1. Al4BeCuLi3MgS8Se2 (P1, triclinic): r2SCAN atomic volume 20 A^3/atom
2. NaMg3SbO6 (C2): r2SCAN atomic volume 11 A^3/atom
3. BeZrF6 (Pnma): PBEsol atomic volume 13 A^3/atom
4. Al4Zr5 (P63/mcm, hexagonal): PBEsol atomic volume 19 A^3/atom
5. InSSeTl (R3m, rhombohedral): r2SCAN+rVV10 atomic volume 25 A^3/atom
6. CsO10Y10 (P4/nmm, tetragonal): r2SCAN+rVV10 atomic volume 24 A^3/atom
7. Au7Li (I4/mmm, tetragonal): r2SCAN atomic volume 17 A^3/atom
8. Al2Li8S7 (P-1, triclinic): r2SCAN atomic volume 19 A^3/atom
9. Mg3NiO4 (Cmmm, orthorhombic): r2SCAN+U atomic volume 9 A^3/atom
10. Ag2AuTi (P2/m, monoclinic): r2SCAN atomic volume 17 A^3/atom
11. TiMoN2 (P63/mmc): r2SCAN atomic volume 10 A^3/atom
12. α-disodium molybdate: r2SCAN+rVV10 atomic volume 13 A^3/atom; vs experimental value: volume 13.50 Å³/atom (298 K, diffraction)
13. Lu8Hf6O23 (P1): r2SCAN atomic volume 13 A^3/atom
14. Ge3Te6Y2 (C2/m, monoclinic): r2SCAN+rVV10 atomic volume 30 A^3/atom
15. Mn9Rh2Te9 (P-3, trigonal): r2SCAN atomic volume 23 A^3/atom
16. Ag2BiY5 (I4/mcm, tetragonal): r2SCAN atomic volume 27 A^3/atom
17. AlN (aluminium nitride) (P42/mnm, tetragonal): LDA atomic volume 11 A^3/atom; vs experimental value: AlN (P63mc): volume 10.43 Å³/atom (diffraction)
18. Ir5Sr3Te13 (C2/m, monoclinic): PBEsol atomic volume 28 A^3/atom
19. Ca4MgSe4Te (I4/m, tetragonal): r2SCAN+rVV10 atomic volume 26 A^3/atom
20. AsSc2Te (R-3m, rhombohedral): r2SCAN atomic volume 23 A^3/atom
21. ordered TiW0.5Mo0.5C2 (P63mc, hexagonal): r2SCAN atomic volume 10 A^3/atom
22. delafossite CuLaO2 (R-3m, rhombohedral): r2SCAN atomic volume 18 A^3/atom; vs experimental value: volume 18.10 Å³/atom (diffraction)
23. Hf (hafnium metal) (Amm2, orthorhombic): r2SCAN atomic volume 23 A^3/atom; vs experimental value: Hf (P63/mmc): volume 22.35 Å³/atom (diffraction)
24. Pr2IrAg (P4/mmm): r2SCAN atomic volume 25 A^3/atom